According to DFT (r2SCAN), AlNi₂La₂ in P4/mbm has an average volume per atom of 21 Å^3/atom.
At the DFT (r2SCAN) level, SnZr₂La in Cmcm shows an average volume per atom of 28 Å^3/atom.
According to DFT (r2SCAN), Ir₂MgNa₃O₆ in C2/m has an average volume per atom of 11 Å^3/atom.
At the DFT (r2SCAN) level, Sn₄FeMg in I4/mcm shows an average volume per atom of 22 Å^3/atom.
According to r²SCAN+rVV10, GaRb₅As₂ in R3̄m has an average volume per atom of 57 Å^3/atom.
According to DFT (r2SCAN), PdFeOTe in P4/nmm has an average volume per atom of 17 Å^3/atom.
According to DFT (r2SCAN), Y₂PbO₂ in I4/mmm has an average volume per atom of 21 Å^3/atom.
According to DFT (r2SCAN), ZnY₅ in C2/m has an average volume per atom of 30 Å^3/atom.
At the DFT (r2SCAN) level, Al₂Ga₇Mg₂ in P1̄ shows an average volume per atom of 19 Å^3/atom.
At the r²SCAN+U level, Cs2PuO3 in Cmc21 shows an average volume per atom of 24 Å^3/atom.
At the r²SCAN+rVV10 level, AgH₂F₄ in Fddd shows an average volume per atom of 11 Å^3/atom.
According to DFT (r2SCAN), Zn₆PtIr₂ in P6/mmm has an average volume per atom of 14 Å^3/atom.
According to DFT (r2SCAN), Al₃CoY₁₀ in P6₃/mmc has an average volume per atom of 27 Å^3/atom.
According to r²SCAN+rVV10, BiPt₂La₂ in P4/mbm has an average volume per atom of 25 Å^3/atom.
According to r²SCAN+rVV10, HfU₂Rb₃Te₆ in C2/m has an average volume per atom of 36 Å^3/atom.
According to DFT (r2SCAN), RhY₄ in Pm has an average volume per atom of 29 Å^3/atom.
At the DFT (r2SCAN) level, Ca2Pd6BAs in Pmmn shows an average volume per atom of 18 Å^3/atom.
According to DFT (r2SCAN), Ba₆Si₂O in P2₁/c has an average volume per atom of 38 Å^3/atom.
At the r²SCAN+rVV10 level, PuK₃Se₄ in P2/c shows an average volume per atom of 32 Å^3/atom.
At the DFT (r2SCAN) level, Gd3Y13O24 in P1 shows an average volume per atom of 15 Å^3/atom.
At the DFT (r2SCAN) level, RhFe₄ in I4/m shows an average volume per atom of 12 Å^3/atom.
At the DFT (r2SCAN) level, ZrInRa₂O₆ in Fm3̄m shows an average volume per atom of 16 Å^3/atom.
At the DFT (r2SCAN) level, WSrBa₂O₆ in Pn3̄ shows an average volume per atom of 16 Å^3/atom.
At the DFT (r2SCAN) level, FrBrF₄ in Immm shows an average volume per atom of 21 Å^3/atom.
At the DFT (r2SCAN) level, CuRu₅Y₆ in Immm shows an average volume per atom of 20 Å^3/atom.
According to DFT (r2SCAN), U4Re7Si6 in Im-3m has an average volume per atom of 16 Å^3/atom. When it is measured, the volume is 16.36 Å³/atom (diffraction).
At the DFT (r2SCAN) level, IrPtNaO₆ in P3̄1c shows an average volume per atom of 13 Å^3/atom.
At the r²SCAN+rVV10 level, Bi₃Sb in Pmm2 shows an average volume per atom of 34 Å^3/atom.
At the DFT (r2SCAN) level, CuPt₁₄W in P4/mmm shows an average volume per atom of 15 Å^3/atom.
At the DFT (r2SCAN) level, In₃Rh₂Ti₂ in R3̄m shows an average volume per atom of 18 Å^3/atom.
According to DFT (r2SCAN), Cs2Pt3PaO12 in R-3m has an average volume per atom of 16 Å^3/atom.
At the DFT (r2SCAN) level, Zn₃NiSr₃ in C2/m shows an average volume per atom of 27 Å^3/atom.